Task: estimate the PBE+D3(BJ) result for HfSSe (space group P3m1).
Answer: atomic volume 22.9 Å³/atom

Q: What does DFT (LDA) give for LaYCF (space group R3m) (superlattice with 1/1 periodicity)?
A: The atomic volume is 16.7 Å³/atom.

Q: What does DFT-PBE give for orthorhombic NiGe (space group Pnma)?
A: The atomic volume is 13.7 Å³/atom.
Experiment gives it a volume of 13.40 Å³/atom (diffraction).

Q: What does DFT-PBE give for B2 MgLi (space group Pm-3m)?
A: The atomic volume is 20.1 Å³/atom.

Task: estimate the MACE-MPA-0 (machine-learned potential) result for HfTiH4 (space group P4/mmm) (superlattice with 1/1 periodicity) (remark: doubtful: it relaxed to a cell whose proportions differ from the given one's by over 8%).
Answer: atomic volume 8.0 Å³/atom

Q: What does DFT-PBE give for wurtzite AlAs (space group P63mc)?
A: The atomic volume is 23.5 Å³/atom.
Experiment gives AlAs (F-43m) a volume of 22.67 Å³/atom (diffraction).

Q: What does PET-OMat-S (machine-learned potential) give for Cu2TlInS4 (space group I-4)?
A: The atomic volume is 22.3 Å³/atom.

Q: What does DFT (LDA) give for ZrSnSe2S2 (space group P2/m) (2 + 2 superlattice)?
A: The atomic volume is 22.7 Å³/atom.

Task: estimate the PBE+D3(BJ) result for ZrTiSe4 (space group P-3m1) (superlattice with 2/2 periodicity).
Answer: atomic volume 22.2 Å³/atom
Measurements on ZrTiSe4 (P2/m) find a volume of 23.13 Å³/atom (diffraction).

Q: What does DFT-PBE give for BaSnAsI (space group Pmm2)?
A: The atomic volume is 50.9 Å³/atom.

Q: What does DFT (LDA) give for Ag2YInTe4 (space group I-4) (1 + 1 superlattice)?
A: The atomic volume is 32.9 Å³/atom.

Task: estimate the DFT (r2SCAN) result for NaAgCl2 (space group P4/mmm) (superlattice with 3/3 periodicity).
Answer: atomic volume 21.5 Å³/atom